Within DFT (r2SCAN), monoclinic NaAgBiSnO$_{6}$ (C2, monoclinic) is found to have an atomic volume of 14.6 A^3/atom. orthorhombic MnFeSn (Pnma, orthorhombic) was studied in DFT (r2SCAN) (remark: the magnetic order is undecided), where its maximum atomic magnetic moment μ$_{max}$ equals 3.62 Bohr magnetons, its J$_{s}$ equals 1.45 T, its Fermi-level spin polarization magnitude equals 26 % and its min(E$_{non}$-FM) − E$_{FM}$ equals 2 meV per magnetic atom. Cr2GeTe3 (P21/m) was studied in r2SCAN+rVV10 (remark: the magnetic order is undecided), where its net spin moment equals 0.38 μB/atom. Within r2SCAN+rVV10, tetragonal La$_{4}$NiSb$_{5}$ (P4/nmm, tetragonal) is found to have a ΔE$_{f}$ of -1.23 eV/atom. hexagonal NbMnSi (P$\bar{6}$2m, hexagonal) was studied in DFT (r2SCAN), where its atomic volume equals 14.4 A^3/atom. When it is measured, the volume is 14.07 Å³/atom (diffraction). monoclinic CaMn$_{2}$Fe$_{14}$O$_{24}$ (C2/m, monoclinic) was studied in r2SCAN+U, where its crystal density equals 4.70 g/cm³ and its signed distance to the hull of all other phases (positive above) equals 54 meV per atom. cubic Co$_{6}$NiPd (Fm$\bar{3}$m, cubic) was studied in DFT (r2SCAN), where its calculated band gap E$_{g}$ equals 0.00 eV. Within r2SCAN+rVV10, triclinic AgBi$_{2}$GaO$_{5}$ (P$\bar{1}$, triclinic) is found to have a crystal density of 8.46 g/cm³, a signed distance to the hull of all other phases (positive above) of 74 meV per atom and a cohesive energy E$_{c}$ of 4.16 eV/atom. Within r2SCAN+rVV10, monoclinic Rh$_{3}$SbTe$_{5}$ (Cm, monoclinic) is found to have a ΔE$_{f}$ of -0.46 eV/atom. Cs4WS5 (P21/m) was studied in hybrid DFT (HSE06), where its calculated band gap E$_{g}$ equals 1.33 eV. Within DFT (r2SCAN), tetragonal Cu$_{3}$AsS$_{4}$ (I$\bar{4}$2m, tetragonal) is found to have a calculated band gap E$_{g}$ of 0.00 eV. As measured, Cu3AsS4 (I-42m) has a band gap of 1.2 eV. Within r2SCAN+rVV10, GeAs2Se5 (P21) is found to have a crystal density of 4.88 g/cm³, a signed distance to the hull of all other phases (positive above) of 21 meV per atom and a cohesive energy E$_{c}$ of 3.14 eV/atom. monoclinic Li$_{5}$NbO$_{4}$ (P2$_{1}$/m, monoclinic) was studied in DFT (r2SCAN), where its atomic volume equals 8.8 A^3/atom. Within DFT (r2SCAN), monoclinic MgNiF$_{5}$ (C2/c, monoclinic) (remark: the magnetic order is undecided) is found to have a net spin moment of 0.14 μB/atom. Within DFT (r2SCAN), YMn2GaZr2N6 (Cm) is found to have a shear elastic modulus of 77 GPa and a tensile modulus of 200 GPa. Within DFT (r2SCAN), cubic ordered Hf$_{0.5}$Ti$_{0.5}$Fe$_{2}$ (F$\bar{4}$3m, cubic) is found to have a net spin moment of 1.19 μB/atom. Nb2VS4 (Pbcm) was studied in r2SCAN+rVV10, where its maximum atomic magnetic moment μ$_{max}$ equals 2.09 Bohr magnetons, its J$_{s}$ equals 0.00 T and its min(E$_{non}$-FM) − E$_{FM}$ equals -159 meV per magnetic atom. Within DFT (r2SCAN), Zn3InGaN4 (P63cm) is found to have a ΔE$_{f}$ of -0.13 eV/atom. orthorhombic CaAg$_{3}$ (Cmcm, orthorhombic) was studied in DFT (r2SCAN), where its atomic volume equals 21.5 A^3/atom. tetragonal HfSn$_{2}$O$_{6}$ (I4/mmm, tetragonal) was studied in r2SCAN+rVV10, where its crystal density equals 8.77 g/cm³, its signed distance to the hull of all other phases (positive above) equals 217 meV per atom and its cohesive energy E$_{c}$ equals 5.79 eV/atom. monoclinic SrTa$_{2}$H$_{6}$ (111) (Cc, monoclinic) was studied in DFT (r2SCAN), where its surface energy σ equals 1.03 J/m^2. Within DFT (r2SCAN), monoclinic YGaMoO$_{6}$ (P2$_{1}$, monoclinic) is found to have an atomic volume of 13.4 A^3/atom. AgSbTe3 (R-3m) was studied in r2SCAN+rVV10, where its ΔE$_{f}$ equals -0.04 eV/atom. tetragonal Mo$_{5}$B$_{3}$ (I4/mcm, tetragonal) was studied in DFT (r2SCAN), where its crystal density equals 9.05 g/cm³, its signed distance to the hull of all other phases (positive above) equals 24 meV per atom, its cohesive energy E$_{c}$ equals 6.21 eV/atom and its DOS at the Fermi level equals 0.48 per eV per atom.